According to PBE+D3, rutile GeO$_{2}$ has a theoretical minimum direct energy gap of 1.461 eV. In the lab, it shows a band gap of 4.6 eV (rutile, single crystal, spectroscopic ellipsometry).
According to MACE-MPA-0 (machine-learned potential), the point defect $\mathrm{V_{C}}$ (q = 0) in tetragonal LaBC in I4mm (24-atom cell, from the pure elements) has a formation energy E$_{f}$ of 0.67 eV.
At the PBEsol level, the (010) surface of AgGaSeTe in Cc (8.6 Å film) shows an electron affinity of 4.08 eV.
According to PBE, a (111)-oriented film of PtNi$_{3}$ (about 8 Å thick, with Al for the outermost Pt) has an electron work function of 4.98 eV.
At the PBE level, the (100) surface of Ga3Al2P3As2 in Imm2 (7.8 Å film) shows an electron affinity of 4.02 eV.
According to r²SCAN, the (100) facet of tetragonal ordered Sn$_{0.5}$Ge$_{0.5}$O$_{2}$ in I-4m2 (3.9 Å film) has an ionization potential of 7.98 eV.
At the PBE level, cubic Ge$_{5}$C$_{3}$ in P-43m shows an incompressibility of 124 GPa.
At the rVV10 level, a 2D slab of rhombohedral SnSb$_{2}$Se$_{2}$Te$_{2}$ in R3m (2 layers) shows a cleavage energy of 0.55 J/m².
According to PBE, the (11-20) facet of rhombohedral Li$_{2}$TaNbO$_{6}$ in R-3 (10.4 Å film) (remark: doubtful: the cells may differ in a second way, such as a distortion that only some of them made, so their differences needn't come from the stated change) has an ionization potential of 6.81 eV.
At the PBEsol level, monoclinic InGa$_{2}$Al$_{3}$P$_{6}$ in Cm shows a cell length a of 20.30 Å, a unit-cell parameter b of 3.909 Å, a length of lattice vector c of 6.765 Å, a calculated density of 3.416 g cm⁻³, an avg. NN distance r$_{NN}$ of 2.371 Å and a β (conventional cell) of 109.3 degrees.
At the r²SCAN level, the (110) surface of Hf3CN2 in I4/mmm (9.2 Å film) shows a surface energy per unit area of 1.66 J/m².
At the LDA level, monoclinic Na$_{3}$BS$_{3}$ in C2/c shows a harmonic mean of the directional hole effective masses of 1.626 m_0.
According to PBEsol, the point defect $\mathrm{Ru_{Ge}}$ (q = 0) in cubic RuGe in Pm-3m (32-atom cell) (remark: doubtful) has a total spin magnetic moment of the cell of 0.296 μ_B and a maximum local spin moment of 0.275 μ_B.
At the PBE+D3(BJ) level, monoclinic HfVSe$_{4}$ in P2/m shows a formation enthalpy of -0.96 eV atom⁻¹.
At the PET-OMat-S+D3(BJ) (machine-learned potential) level, the (100) facet of monoclinic YSc$_{4}$N$_{5}$ in C2/m (9.3 Å film) shows a surface energy per unit area of 3.30 J/m².
At the PBEsol level, a (0001)-oriented film of Al$_{2}$O$_{3}$ (about 11 Å thick) shows an ionization potential of 6.64 eV.
According to revPBE, orthorhombic TiW$_{2}$HfSi$_{4}$ in Pmm2 has a N(E) within ~0.4 eV of E$_{F}$ of 0.474 states/eV per atom.
At the HSE06@PBE level, a 2D slab of monoclinic ordered SnS$_{1.5}$Se$_{0.5}$ in Cm (1 layer) (remark: doubtful) shows an electron affinity of 4.91 eV.
According to PBE+D3(BJ), a 2D slab of rhombohedral BiSbTe$_{3}$ in R3m (1 layer) has an avg. NN distance r$_{NN}$ of 3.046 Å, a thickness t measured between outermost atomic centres of 7.491 Å and a cell length a of 4.281 Å.
According to PET-MAD-S 1.6 (machine-learned potential), rhombohedral SnGe$_{4}$STe$_{4}$ in R3m has an incompressibility of 30 GPa.
According to PBE, willemite-II Si$_{3}$N$_{4}$ (remark: doubtful) has a formation enthalpy of -1.00 eV atom⁻¹. Experiment gives Si3N4 (P63) a formation enthalpy of -828 kJ/mol, or -1.226 eV/atom (powder, 298.15 K, fluorine combustion calorimetry).
According to PBE, monoclinic ordered Sn$_{0.5}$Si$_{0.5}$O$_{2}$ in P2$_{1}$ (remark: doubtful) has a unit-cell parameter b of 4.845 Å.
According to LDA, monoclinic HfPtSSe$_{3}$ in Cm (remark: doubtful: it includes the strain energy of another functional's geometry) has a formation enthalpy of -0.88 eV atom⁻¹.
According to WC, the (11-20) facet of LiNbO3-type LiTaO$_{3}$ (5.2 Å film) has an electron affinity of 2.27 eV.
According to PBEsol, the (10-11) surface of BaCd2Sb2 in P-3m1 (3.7 Å film) has an electron affinity of 3.39 eV.
According to PBE+D3(BJ), a 2D slab of rhombohedral Sb$_{2}$Te$_{3}$ in R-3m (1 layer) has an avg. NN distance r$_{NN}$ of 3.022 Å, a thickness t measured between outermost atomic centres of 7.412 Å and a cell length a of 4.234 Å.
At the r²SCAN level, the (110) surface of zinc-blende ZnS in F-43m (7.7 Å film) shows a surface energy per unit area of 0.54 J/m².
At the PBE level, the (001) surface of YNbO4 in P2/c (5.3 Å film) shows an electron affinity of 3.17 eV.
According to PBE, a neutral P interstitial in GaP in C2/m (under -1% of biaxial strain in the (11-20) plane, 36-atom cell) (remark: doubtful) has a total spin magnetic moment of the cell of 0.482 μ_B and a maximum local spin moment of 0.147 μ_B.
According to PBE+D3(BJ), the (100) surface of CdHgS2 in Pmn21 (12.7 Å film) has an ionization potential of 5.69 eV.
At the PBE level, the point defect $\mathrm{Fe_{Ga}}$ in trigonal GaAs in P3m1 (1 in 18) (remark: doubtful: the moment doesn't fit the electron count, so bands are partly filled on this k-mesh) shows a total spin magnetic moment of the cell of 4.25 μ_B and a maximum local spin moment of 3.613 μ_B.
According to r2SCAN+D3(BJ), a (0001)-oriented film of Zn (about 7 Å thick, with Ga for the outermost Zn) has a N(E) within ~0.2 eV of E$_{F}$ of 0.404 states/eV per atom.